First-principles data

Ba<sub>5</sub>Zn<sub>4</sub>Ga [P4/mmm, tetragonal], (110)-oriented surface, 8.5 Å thick by DFT-PBEsol => WF 2.6 eV
Hf<sub>2</sub>RuSi<sub>2</sub> [P4/mbm, tetragonal] by MN12-L => density of electronic states g(E) within roughly 0.4 eV on either side of the Fermi level 0.358 states/eV per atom
TiHfPt<sub>2</sub>Se<sub>8</sub> [P2/m, monoclinic] by r²SCAN+D3(BJ) => average bond length from Pt to its 6 closest atoms 2.536 Å, average bond length from Hf to its 6 closest atoms 2.648 Å
CuInGeSe<sub>4</sub> [C2, monoclinic] by DFT-PBEsol => volume per atom 25 Å^3/atom
MgNi<sub>2</sub>Cu<sub>3</sub> [R-3m, rhombohedral], (0001)-oriented surface, 12.5 Å thick by DFT-HSE06 (remark: doubtful: it includes the strain energy of another functional's geometry) => surface energy σ 1.1 J m⁻²
Mg15Si [P-6m2] by DFT-r2SCAN => unit-cell parameter a 6.281 Å, lattice parameter c 10.20 Å
Sc<sub>5</sub>CSe<sub>4</sub> [I4/m, tetragonal] by AM05 => density of electronic states g(E) within roughly 0.4 eV on either side of the Fermi level 0.476 states/eV per atom
RbCaCO<sub>3</sub>F [P-6m2, hexagonal], (11-20)-oriented surface, 7.7 Å thick by HSE12 => EA 1.3 eV
alpha-PbO<sub>2</sub> by DFT-r2SCAN => volume per atom 14 Å^3/atom; vs expt.: volume 13.49 Å³/atom (diffraction)
W2Ru5Co [Amm2], neutral O interstitial, 32-atom cell, from the pure elements by DFT-HSE06 (remark: doubtful: it includes the strain energy of another functional's geometry) => E<sub>f</sub> 0.1 eV
Nb5Se4 [I4/m], Ce substituting for Nb (12-fold site), 1 in 15 by DFT-PBEsol => density of electronic states g(E) within roughly 0.4 eV on either side of the Fermi level 0.665 states/eV per atom
LaCuZnGa<sub>2</sub> [I-4m2, tetragonal], (100)-oriented surface, 4.3 Å thick by PET-MAD-S 1.6 (machine-learned potential) => surface energy σ 1.3 J m⁻²
HfGe<sub>2</sub>, (100)-oriented film, thickness ≈ 8 Å by DFT (LDA) => density of electronic states g(E) within roughly 0.2 eV on either side of the Fermi level 0.700 states/eV per atom
HgSe [Pmmn, orthorhombic], (100)-oriented surface, 10.8 Å thick by DFT-r2SCAN => theoretical band gap E<sub>g</sub> 0.8 eV; vs expt.: bulk HgSe (F-43m): band gap 0.0 eV (zero-gap material)
CsRbZn<sub>2</sub>P<sub>2</sub> [P-3m1, trigonal] by DFT-HSE06 => formation energy -0.5 eV per atom
Sn7Ge6Si3 [P3m1], neutral Sn vacancy (site 6 of 7), 48-atom cell by DFT-r2SCAN => average outward displacement of the defect's nearest neighbors -0.552 Å, maximum host-atom displacement 0.578 Å
Mg<sub>2</sub>Ta<sub>4</sub>Se<sub>3</sub>S<sub>5</sub> [Pm, monoclinic] by DFT-HSE06 (remark: doubtful: it includes the strain energy of another functional's geometry) => alloy formation enthalpy from the Pnnm parent compounds MgTa<sub>2</sub>S<sub>4</sub> and MgTa<sub>2</sub>Se<sub>4</sub> 7.660 meV per atom
Ba<sub>2</sub>LaTi<sub>3</sub>O<sub>9</sub> [P2/m, monoclinic], Nb-on-Ti substitution (Nb<sub>Ti</sub>) (site 2 of 2), on 1 of 6 sublattice sites by DFT-r2SCAN => ΔE<sub>sub</sub> 1.8 eV
monoclinic NiWO<sub>4</sub>, As-on-W substitution (As<sub>W</sub>), dopant: As, 12.5% by DFT-r2SCAN (remark: not the ground state) => highest spin moment of any atom 1.751 μ_B
Bi<sub>2</sub>Sb<sub>2</sub>S<sub>3</sub>Te<sub>3</sub>, 2D slab by DFT-r2SCAN => ionization potential 5.2 eV
MoPt<sub>3</sub> [Pmmm, orthorhombic] by MS-B86bl => theoretical band gap E<sub>g</sub> 0.0 eV
ScPSe [P4/nmm, tetragonal] by TM => formation energy -1.3 eV per atom
SrPt<sub>4</sub>Sb<sub>4</sub>P<sub>2</sub> [Cc, monoclinic] by DFT-PBEsol => alloy formation enthalpy from the C2/c parent compounds SrPt<sub>4</sub>Sb<sub>6</sub> and SrPt<sub>4</sub>P<sub>6</sub> 44.49 meV per atom
MnAlSi [I4mm] by PET-OMat-S (machine-learned potential) => bulk modulus B 179 GPa